Task: estimate the DFT (r2SCAN) result for Sr4CoN3 (strontium cobalt nitride) (C2/m).
Answer: enthalpy of formation -0.68 eV/atom

Task: estimate the r²SCAN+DMFT at 600 K with a fixed double counting, paramagnetic result for Nb2Mo2C3 (niobium molybdenum carbide) (C2/m).
Answer: band gap of the paramagnetic state from DMFT 0.0 eV, DMFT mass renormalization 1.09, coefficient of the T-linear electronic heat capacity per formula unit in DMFT 8.6 mJ/(mol K²), maximum instantaneous local moment along a single axis (DMFT) 1.73 Bohr magnetons and largest long-lived local moment of the paramagnet along a single axis from dynamical mean-field theory 0.08 Bohr magnetons

Task: estimate the r²SCAN+rVV10 result for orthorhombic Te2W.
Answer: net magnetization 0.00 μB per atom

Q: What does AFQMC on cohesion (with the RPA's size correction) give for SeTe3Zn4 (I-42m)?
A: The E_coh (AFQMC) is 2.56 eV/atom and the fraction of the cohesive energy due to electron correlation is 44 %.

Task: estimate the DFT (r2SCAN) result for Mo2MnB2 (molybdenum manganese boride) (P4/mbm).
Answer: energy of antiparallel relative to parallel spins with identical cell and atomic positions -24.2 meV per magnetic atom, change in ferromagnetic stabilization energy per 1% increase in volume 1.26 meV per magnetic atom, ratio of magnetic moment magnitudes, parallel to antiparallel spin order 1.00 and excess volume ΔV/V of the FM configuration over the antiparallel configuration 0.14 %

Task: estimate the DFT (r2SCAN) result for In3GaO6 (indium gallium oxide) (Ia-3).
Answer: enthalpy of formation -1.87 eV/atom

Task: estimate the DFT (r2SCAN) result for K3Mo4Na2Nb4O24Sr3 (C2) (element: Nb).
Answer: average screening contribution to the Nb 3d5/2 shift 0.31 eV

Task: estimate the hybrid DFT (HSE06) result for Cr2O10SiTi3 (C2).
Answer: average altermagnetic splitting ⟨ΔE⟩ from HSE06 0.146 eV

Q: What does DFT (r2SCAN) give for Ca2CuIn intermetallic (Fmmm)?
A: The enthalpy of formation is -0.32 eV/atom.

Q: What does hybrid DFT (HSE06) give for MnS2 (manganese sulfide) (R-3m)?
A: The calculated band gap is 0.70 eV.
In the lab, MnS2 (Pa-3) shows a band gap of 2.0 eV (approximate value quoted from Zhou et al.).

Task: estimate the r²SCAN+rVV10 result for Sb4Si (P-3m1).
Answer: atomic volume 28.7 Å³ per atom

Task: estimate the DFT (r2SCAN) result for the (102) facet of MnFe2Pd intermetallic (Immm).
Answer: workfunction 4.03 eV